Crystal	Symmetry	Case	Method	Remark	Result	measured
N-niobium(V) oxide	C2/m	+2% biaxial strain parallel to (001)	HSE06	-	theoretical bandgap 3.0 eV	unstrained Nb2O5 (phase not stated): band gap = 3.48 eV
SrV3O8	P21/m	-	HSE06	-	theoretical bandgap 2.8 eV	-
orthorhombic PdNi	Cmcm	in the ferromagnetic phase	PBEsol+SOC	-	net spin moment 0.5 μB/atom	-
L12 CrPd$_{3}$	Pm$\bar{3}$m	+1.6% biaxial strain parallel to (001)	MACE-MPA-0 (machine-learned potential)	-	ΔE vs. the undeformed cell 4.405 meV atom⁻¹; avg. in-plane stress (+ = tension) 2.792 GPa	-
Hf2Ni2Au	P4/mbm	-	PBEsol	-	crystal density 14.31 g/cm^3; mean distance to the closest neighbouring atom 2.549 Å; lattice parameter a 6.914 Å; unit-cell edge length c 3.260 Å; average distance from the Hf site to its 6 nearest neighbors 2.618 Å	-
orthorhombic Pt$_{5}$Cu$_{3}$	Cmmm	-	HSE12s	-	bulk modulus B$_{0}$ 208 GPa	-
orthorhombic MnFe$_{4}$Pt$_{3}$Ni$_{4}$	Pmmm	-	r²SCAN	-	net spin moment 1.7 μB/atom	-
tetragonal Li$_{8}$Ga	I4/mmm	-	mBEEF	-	theoretical bandgap 0.0 eV	-
H8Zn3P2O12	P21/c	-	CHGNet 0.3.0 (machine-learned potential)	-	bulk modulus B$_{0}$ 42 GPa	-
C13H16Ru	P212121	at 4 GPa	rVV10	-	volume 7 Å3/atom	C13H16Ru (P212121) at ambient pressure: volume = 8.90 Å³/atom (150 K, diffraction)
monoclinic TiMo$_{2}$S$_{6}$	Cm	-2% biaxial strain parallel to (100)	rev-vdW-DF2	-	volume 17 Å3/atom	-
monoclinic ordered Cd$_{0.75}$Hg$_{0.25}$Se	Pm	-3.6% biaxial strain parallel to (100)	Stillinger-Weber (force field)	-	ΔE vs. the undeformed cell 25.59 meV atom⁻¹; avg. in-plane stress (+ = tension) -4.272 GPa	-
orthorhombic CoGaAl$_{2}$	Cmcm	-	r²SCAN	-	largest Al–ligand distance in the first coordination shell 2.421 Å	-
monoclinic NiAg$_{5}$In$_{4}$	C2/m	-	PBEsol	-	D(E) averaged from about 0.2 eV below to about 0.2 eV above E$_{F}$ 0.432 states/eV per atom; Hill shear modulus 14.89 GPa; isotropic Young's modulus in the Voigt–Reuss–Hill (VRH) scheme 42.15 GPa; ν$_{H}$ 0.415; longitudinal wave speed c$_{L}$ in a polycrystal 3.412 km s⁻¹; polycrystalline shear wave velocity 1.301 km s⁻¹	-
CrB-type scandium monosilicide	-	at p = 2 GPa	HSE06	-	D(E) averaged from about 0.2 eV below to about 0.2 eV above E$_{F}$ 0.374 states/eV per atom; ⟨v$_{F}$⟩ 6.199 10⁵ m/s	-
trigonal HfZrTaTe$_{6}$	P3m1	-	r2SCAN+D3(BJ)	-	crystal density 7.640 g/cm^3; mean distance to the closest neighbouring atom 2.856 Å; lattice parameter a 3.879 Å; unit-cell edge length c 20.28 Å; average distance from the Te site to its 3 nearest neighbors 2.856 Å	-
monoclinic CoFe$_{3}$N$_{4}$	Pc	-	vdW-DF2	doubtful: it includes the strain energy of another functional's geometry	E$_{form}$ -0.2 eV/atom	-
Ba2LuRuO6	P4/mmm	-	SevenNet-l3i5 (machine-learned potential)	-	E$_{form}$ -2.3 eV/atom	-
trigonal PdAg$_{2}$Cu$_{3}$Sn$_{6}$	P3m1	uniaxial strain ε = -1% along [0001]	PBEsol	-	volume 20 Å3/atom	-
triclinic C$_{16}$H$_{14}$IN$_{3}$O$_{2}$	P1	-	HSEsol	-	theoretical bandgap 3.9 eV	-
orthorhombic Gd$_{2}$B$_{3}$C$_{2}$	Cmmm	+1.5% uniaxial deformation along [001], cell otherwise fixed	CHGNet 0.3.0 (machine-learned potential)	-	ΔE vs. the undeformed cell 1.757 meV atom⁻¹; uniaxial stress (tension positive) 2.996 GPa	-
InYPd5AsP	P4mm	-	r2SCAN-L	doubtful: it includes the strain energy of another functional's geometry	E$_{form}$ -0.7 eV/atom	-
orthorhombic K$_{4}$Li$_{2}$AlGaP$_{4}$	I222	-	HSE06	-	theoretical bandgap 2.5 eV	-
monoclinic C$_{6}$H$_{10}$S$_{6}$	C2	at p = 6 GPa	r2SCAN+D4	-	theoretical bandgap 1.5 eV	-